Formula & Symmetry & Case & lab value & Theory & Remark & Result \\
\hline
Ga₂AlPAs₂ & No. 156 & - & - & MACE-MPA-0 (machine-learned potential) & - & C44 33.70 GPa; Poisson's ratio (Voigt–Reuss–Hill average) 0.287; calculated Vickers hardness (empirical relation) 5.761 GPa; isotropic aggregate V_P 5.482 km/s; transverse wave speed c_T in a polycrystalline solid 2.995 km/s; Debye temperature (elastic) 351.8 K \\
Mg4WTe3O16 & C2 & -3% biaxial strain in the (001) plane & - & DFT-r2SCAN & - & electron effective mass m* 0.63 mₑ \\
YbMn₂Pb₂ & No. 139 & - & - & DFT-r2SCAN & not the ground state; doubtful: it relaxed to a cell whose proportions differ from the given one's by over 8% & formation energy -0.17 eV atom⁻¹ \\
Mn₂Co₂Ni₃ & No. 65 & - & - & BEEF-vdW & not the ground state; doubtful: it includes the strain energy of another functional's geometry & formation energy 0.05 eV atom⁻¹ \\
K₂In₂S₃Te & No. 5 & (010) in-plane biaxial strain of +2%, no out-of-plane cell relaxation & - & DFT-HSE06 & - & calculated minimum direct band gap 2.700 eV; strain energy 3.993 meV/atom; mean biaxial stress (tension positive) 1.007 GPa \\
MgSc₂TiO & No. 123 & lattice parameters set to MgSc₂ZrO values & - & DFT-PBEsol & - & calculated bandgap 0.00 eV \\
Na4HgP2 & R-3m & -1.5% uniaxial strain along [0001] & - & DFT-r2SCAN & - & electron effective mass m* 0.89 mₑ \\
CoAuAl & F-43m & - & - & SOGGA & not the ground state & formation energy 0.21 eV atom⁻¹ \\
MnCoB₂ & No. 26 & pressure: 6 GPa & - & PBEsol+DMFT & - & largest local d moment surviving at long times in the paramagnet 0.833 μB; largest instantaneous d-electron local moment 2.054 μB; ratio of the quasiparticle effective mass to the band mass 1.754 \\
Pt₅NiZn₄ & No. 123 & - & - & DFT-PBEsol & - & power reflection coefficient at 589 nm 62.00 %; real part of the complex refractive index at 589 nm 2.409; extinction coefficient κ (λ = 589 nm) 3.706; real part of the complex refractive index at 193 nm 1.701; extinction coefficient κ (λ = 193 nm) 1.814 \\
Al₆N₃PAs₂ & No. 156 & - & - & DFT-HSE06 & - & D(E) averaged from about 0.4 eV below to about 0.4 eV above E_F 0.037 states/eV per atom \\
V6NiPd & Pm-3 & - & - & AM05 & - & D(E) averaged from about 0.2 eV below to about 0.2 eV above E_F 1.535 states/eV per atom \\
Co₂Pt₄AuCu & No. 99 & (110) in-plane biaxial strain of +3%, no out-of-plane cell relaxation & - & DFT-r2SCAN & - & D(E) averaged from about 0.2 eV below to about 0.2 eV above E_F 0.752 states/eV per atom; spin polarization around the Fermi energy -50.51 %; maximum atom-resolved spin moment 2.295 μB; strain energy 30.85 meV/atom; mean biaxial stress (tension positive) 10.52 GPa \\
C₁₄H₁₂N₂Se₄ & No. 2 & - & - & N12 & doubtful: it includes the strain energy of another functional's geometry & formation energy 0.05 eV atom⁻¹ \\
beta-quartz SiO₂ & - & -2.4% axial strain in the [0001] direction & unstrained SiO2 (high (β) quartz, P6222): refractive index = 1.54 (at 589 nm, mean over directions, high-temperature form); unstrained SiO2 (α-quartz, P3121): exciton binding energy = 0.6 eV (single crystal, approximate, absorption edge minus first exciton peak) & G0W0+BSE & - & exciton binding energy (lowest direct state) 1.179 eV; refractive index n at 589 nm with electron-hole interaction 1.525 \\
CaIn₂As₂ & No. 194 & - & a = 4.148, c = 17.726 Å (hexagonal EuIn2P2 type, single crystal, 200 K, single-crystal X-ray diffraction) & DFT-r2SCAN & - & mass per unit volume 5.180 g/cc; ⟨d_NN⟩ 2.768 angstrom; lattice parameter a 4.177 angstrom; unit-cell edge length c 17.81 angstrom; average distance from the In site to its 4 nearest neighbors 2.726 angstrom \\